{"formula": "BaTi4O3N3", "sg": "I4/mmm", "case": "compare: mixture", "xc": "PBEsol", "volume in PBEsol [Å³ per atom]": 11.43, "formation energy in PBEsol [eV per atom]": -2.445}
{"formula": "Ta7PtB8", "sg": "Pmmn", "case": "compare: mixture", "xc": "PBEsol", "volume in PBEsol [Å³ per atom]": 10.96, "formation energy in PBEsol [eV per atom]": -0.835}
{"formula": "Ba3Nb8HO13", "sg": "No. 65", "case": "compare: mixture", "xc": "PBEsol", "volume in PBEsol [Å³ per atom]": 13.09, "formation energy in PBEsol [eV per atom]": -2.476}
{"formula": "ZrAl2Ge", "sg": "No. 139", "case": "compare: mixture", "xc": "PBEsol", "volume in PBEsol [Å³ per atom]": 17.04, "formation energy in PBEsol [eV per atom]": -0.505}
{"formula": "RhTe2", "sg": "No. 205", "case": "compare: structure", "xc": "PBEsol", "volume in PBEsol [Å³ per atom]": 22.14, "formation energy in PBEsol [eV per atom]": -0.437, "experiment": "volume = 22.27 Å³/atom (diffraction)"}
{"formula": "ZnGa2GeAs4", "sg": "No. 82", "case": "compare: mixture", "xc": "PBEsol", "volume in PBEsol [Å³ per atom]": 22.51, "formation energy in PBEsol [eV per atom]": -0.217}
{"formula": "RbKBa5Nb8O26", "sg": "P4/mmm", "case": "compare: mixture", "xc": "PBEsol", "volume in PBEsol [Å³ per atom]": 15.49, "formation energy in PBEsol [eV per atom]": -2.847}
{"formula": "pyrochlore Lu2Ti2O7", "case": "compare: structure", "xc": "PBEsol", "volume in PBEsol [Å³ per atom]": 11.24, "formation energy in PBEsol [eV per atom]": -3.365}